Computed values

Ba$_{5}$S$_{4}$Se (space group C2/m) by r2SCAN+rVV10 => calculated band-gap energy 2.44 eV
alpha-Bi$_{2}$O$_{5}$Se by r2SCAN+D3(BJ) => lowest ω$_{opt}$(Γ) (< 0 if imaginary) 16.20 1/cm
Cd$_{4}$SeTe$_{3}$ (space group I-42m) by PET-OMAD-S (machine-learned potential) => lowest ω$_{opt}$(Γ) (< 0 if imaginary) 33.88 1/cm
AuInMg (space group F-43m) by SevenNet-l3i5 (machine-learned potential) => formation enthalpy -0.42 eV atom⁻¹
In$_{6}$N$_{5}$P (space group P31m) by r2SCAN+rVV10 => formation enthalpy -0.13 eV atom⁻¹
As$_{2}$MgSn (space group Pna2$_{1}$) by DFT-PBEsol => volume per atom 27.5 Å³/atom
LuO$_{7}$ScTi$_{2}$ (space group C2) by DFT-HSE06 => calculated band-gap energy 5.50 eV
As$_{2}$Nb (space group C2/m), +1.5% (001) biaxial strain, out-of-plane dimension fixed by r2SCANh+SOC (remark: doubtful) => calculated smallest direct gap 0.369 eV
AlAuTa (space group P-62m) by vdW-DF-cx (remark: doubtful: it includes the strain energy of another functional's geometry) => formation enthalpy -0.10 eV atom⁻¹
monoclinic Ga$_{2}$O$_{3}$, ε$_{biax}$ = +3% in the (010) plane by DFT-PBEsol (remark: without LO-TO splitting) => highest-frequency Γ mode without LO–TO splitting 684 1/cm [measured: unstrained Ga2O3 (β, C2/m): highest zone-centre phonon 766.7 cm⁻¹ (298 K, Ag(10), highest Raman-active mode)]
Al$_{3}$RhSn$_{2}$Zr$_{3}$ (space group P-62m) by DFT-PBEsol (remark: doubtful) => ρ$_{ph}$(300 K) in the ab plane 232.2 μΩ cm, phonon-limited resistivity along the c axis at 300 K 477.1 μΩ cm, λ$_{ep}$ 3.732, electron MFP at 300 K 1.017 nm
Mg$_{5}$Se$_{4}$Te (space group R3m) by rSCAN (remark: doubtful: it includes the strain energy of another functional's geometry) => formation enthalpy -1.37 eV atom⁻¹
S$_{3}$SnSr (space group Pnma) by DFT-r2SCAN (remark: doubtful) => mean high-frequency relative permittivity 8.389, directionally averaged long-wavelength refractive index 2.897
F$_{5}$HfIn (space group Imm2) by DFT-PBEsol => volume per atom 21.2 Å³/atom
CaAuO2 (space group C2/m) by r2SCAN+D3(BJ)-ATM (remark: without LO-TO splitting) => highest-frequency Γ mode without LO–TO splitting 589 1/cm
GeHf$_{2}$ (space group I4/mcm), uniaxial strain ∥ [110]: -1% by DFT-r2SCAN => lowest ω$_{opt}$(Γ) (< 0 if imaginary) 92.83 1/cm
LuGaO3 (space group R-3c) by DFT-HSE06 => volume per atom 10.8 Å³/atom
S$_{3}$SeSn$_{2}$Zn$_{2}$ (space group P3m1) by DFT-r2SCAN => volume per atom 27.2 Å³/atom
La$_{2}$PRu (space group Amm2) by DFT-PBEsol => lowest ω$_{opt}$(Γ) (< 0 if imaginary) 67.94 1/cm
O$_{2}$Ti(B), +2.25% shear, axes [001] and [010] by HISS => calculated smallest direct gap 5.367 eV [measured: unstrained TiO2 (anatase, I41/amd): smallest direct gap 3.98 eV (experiment quoted from earlier work)]
MgNa$_{2}$SiTe$_{4}$ (space group I-4) by DFT-PBEsol => lowest ω$_{opt}$(Γ) (< 0 if imaginary) 29.08 1/cm, mean high-frequency relative permittivity 6.156, directionally averaged long-wavelength refractive index 2.481
BaO$_{6}$Ta$_{2}$ (space group P-31m), +1.6% (0001) biaxial strain, out-of-plane dimension fixed by HSE06+BSE => E$_{B}$ of the lowest-lying direct exciton 1.080 eV, excitation energy of the lowest-lying bright excitonic state 4.765 eV, 589 nm refractive index with excitonic contributions included 2.087
Al$_{3}$As$_{2}$P (space group Pmm2) by DFT-PBEsol => K$_{0}$ 77 GPa
Ca$_{2}$S$_{3}$Sn (space group Immm) by DFT-PBEsol => formation enthalpy -1.62 eV atom⁻¹
NaBaAs (space group F-43m) by vdW-DF-C09 => K$_{0}$ 29 GPa
Cd2SiGePAs3 (space group P1) by MS0 => calculated smallest direct gap 0.908 eV
Mg3VO4 (space group P2/c), -3.6% biaxial strain in the (100) plane, other dimensions held by PBEsol+DMFT => largest screened d-shell local moment in the paramagnetic phase 2.883 μ_B, largest equal-time local magnetic moment of any d shell 2.968 μ_B
Cr$_{4}$IrRh$_{3}$ (space group I4/mmm) by DFT-r2SCAN => density of states within about 0.4 eV of the Fermi energy 0.966 states/eV per atom, maximum zone-centre phonon frequency ω$_{max}$ of the modelled cell 257.8 1/cm
BrCdHO (space group P6$_{3}$mc) by DFT-r2SCAN => lattice parameter a 3.767 angstrom, unit-cell edge length c 10.70 angstrom, ρ 5.288 g/cm³, mean nearest-neighbor separation 1.763 angstrom, shortest Cd–X distance (X in the first shell) 2.303 angstrom, maximum first-shell bond length around cadmium 2.303 angstrom
GeNb$_{2}$Si$_{3}$W$_{2}$ (space group Pm) by r2SCAN+SOC => calculated band-gap energy 0.00 eV
Mg$_{2}$O$_{5}$Zn$_{3}$ (space group I-4m2) by PET-OMAD-S+D3(BJ) (machine-learned potential) => polycrystalline shear modulus in the Voigt-Reuss-Hill approximation 40.35 GPa, E$_{Hill}$ 110.3 GPa, stiffness matrix element C11 211.1 GPa, stiffness matrix element C12 80.97 GPa, stiffness matrix element C13 124.2 GPa, stiffness matrix element C33 161.6 GPa
Al$_{3}$In$_{3}$Y$_{2}$ (space group Pmmm) by DFT-HSE06 => lowest ω$_{opt}$(Γ) (< 0 if imaginary) 78.06 1/cm